DFT results

compound & space group & case & method & remark & result & observed \\
\hline
1T-PdSe2 & P-3m1 & -1% uniaxial strain along [1-100] & DFT-LDA & - & volume 18.7 Å³ per atom & unstrained PdSe2 (Pbca): volume = 21.20 Å³/atom (diffraction) \\
HfSeS4 & P2/m, monoclinic & - & PET-OMAD-S+D3(BJ) (machine-learned potential) & without LO-TO splitting & top optical phonon 335 cm⁻¹ & - \\
Si2CGe & Cm, monoclinic & -0.75% biaxial strain in the (001) plane & PET-OMat-S (machine-learned potential) & - & volume 15.2 Å³ per atom & - \\
Y4Co2Sn5 & C2/m, monoclinic & - & HSE12s & - & calculated band gap 0.00 eV & - \\
Cs2NaCoC6N6 & Fm-3m, cubic & - & HLE17 & - & calculated band gap 4.50 eV & - \\
RuPtAl & Cmcm & - & GGA-PBEsol & - & density 12.74 g/cm³; mean distance to the nearest neighbour 2.629 Å; lattice constant a 3.674 Å; lattice constant b 11.81 Å; lattice constant c 3.881 Å; mean distance from the Pt site to its 14 nearest neighbours 2.855 Å & - \\
SmB5C & P4mm, tetragonal & - & SevenNet-l3i5 (machine-learned potential) & without LO-TO splitting & top optical phonon 1328 cm⁻¹ & - \\
Hf2ReS3Se3 & Cm, monoclinic & - & r²SCAN+SOC & - & density of states within about 0.2 eV of the Fermi level 0.181 states/eV per atom & - \\
AgSeO2F & P21/m & - & HSE & - & calculated smallest direct gap 3.926 eV & - \\
Ba3Mg2Cu2Sb4 & P-3m1 & - & HSE & - & calculated smallest direct gap 1.256 eV; hole mass (harmonic mean over directions) 0.165 m_e & - \\
Sn2SiSe3S & Cc, monoclinic & - & GGA-PBEsol & - & energy of formation -0.41 eV per atom & - \\
EuLi4P3 & P4/mmm, tetragonal & - & GGA-PBEsol & - & elastic constant C13 22.73 GPa; elastic constant C33 77.81 GPa; elastic constant C44 43.78 GPa; largest spin moment on one atom 6.663 μB; Poisson's ratio (Hill average) 0.181; longitudinal speed of sound in a polycrystal 5.362 km/s & - \\
AgC2S2O6F6 & P-1, triclinic & - & rev-vdW-DF2 & - & density of states within about 0.4 eV of the Fermi level 0.147 states/eV per atom & - \\
Fe3Co4Si & P4/mmm, tetragonal & - & MS-PBEl & - & net moment 1.91 μB per atom & - \\
Fe3IrSi4 & R3, rhombohedral & - & rMS-RPBEl & doubtful: it includes the strain energy of another functional's geometry & energy of formation -0.49 eV per atom & - \\
Zn6InO8 & Fm-3m, cubic & - & GGA-PBEsol & - & volume 14.0 Å³ per atom & - \\
LiAg2SbSe4 & P-42m, tetragonal & - & r²SCAN & - & elastic constant C33 18.27 GPa; elastic constant C44 2.99 GPa; Poisson's ratio (Hill average) 0.317; longitudinal speed of sound in a polycrystal 2.015 km/s; transverse speed of sound in a polycrystal 1.044 km/s; elastic Debye temperature 106.6 K & - \\
SrMgAg2In2 & P-3m1 & - & r²SCAN & - & lattice constant a 4.758 Å; lattice constant c 7.614 Å; density 6.200 g/cm³; mean distance to the nearest neighbour 2.936 Å; shortest distance from In to its first shell of neighbours 2.762 Å; longest distance from In to its first shell of neighbours 3.518 Å & - \\
Pt5Ag & P4/mmm, tetragonal & -0.8% biaxial strain in the (100) plane & EAM (force field) & - & volume 15.1 Å³ per atom & - \\
HfTiMoCo & P4mm, tetragonal & - & PBEsol+DMFT & - & largest lasting moment of a d shell in the paramagnet 0.259 μB; largest instantaneous moment of a d shell 1.750 μB; mass enhancement of the quasiparticles 1.289 & - \\
KTcCl6 & R-3m & - & r²SCAN & - & density of states within about 0.2 eV of the Fermi level 1.374 states/eV per atom & - \\
VNO2F6 & Cmmm & - & LDA+U & doubtful: it relaxed to a cell whose proportions differ from the given one's by over 8% & volume 10.5 Å³ per atom & - \\
Ta2Pt & I4/mcm & - & PET-OMat-S (machine-learned potential) & - & volume 17.7 Å³ per atom & - \\
Ti4Co2AuIn4 & P2/m, monoclinic & - & GGA-PBEsol & - & energy of formation -0.34 eV per atom & - \\